Simulation summary

cubic Ba₂O₆TiZr (space group Fm3̄m, No. 225), input structure in space group R3m; HSE06 hybrid DFT; calculated energy gap: 3.86 eV; vs experiment: Ba2O6TiZr (alloy, Pm-3m): band gap = 3.3 eV (diffuse reflectance)
hexagonal AlN₃NbW (space group P6̄2m, No. 189); PET-OMAD-S (machine-learned potential); G_VRH: 142.7 GPa; Hill-averaged Young's modulus: 367.6 GPa; maximum phonon frequency at Γ (simulation cell): 771.7 cm-1; energy relative to the P6̄ ordering: -26.46 meV/atom
tetragonal Bi₂MnSr (space group I4̄m2, No. 119), +0.75% [110] uniaxial strain; DFT (PBEsol); average strain perpendicular to the loading direction: -0.197 %
orthorhombic TaW (space group Cmmm, No. 65), -4.5% [010] uniaxial strain; EAM (force field); atomic volume: 16.5 Å³ per atom
MgAl2SnO6 (space group P-3m1), -2% biaxial strain in the (0001) plane; PBE+D3(BJ); atomic volume: 11.1 Å³ per atom
SiO2 (space group P6222); MACE-MPA-0 (machine-learned potential); atomic volume: 14.0 Å³ per atom; vs experiment: volume = 13.23 Å³/atom (diffraction)
hexagonal MoSSe (space group P6̄m2, No. 187); PBE0@PBE; calculated E_g (direct): 2.063 eV
ordered TiSe₁.₅S₀.₅, isolated sheet, +3% in-plane biaxial strain; DFT (PBE); ionization potential (IP): 6.31 eV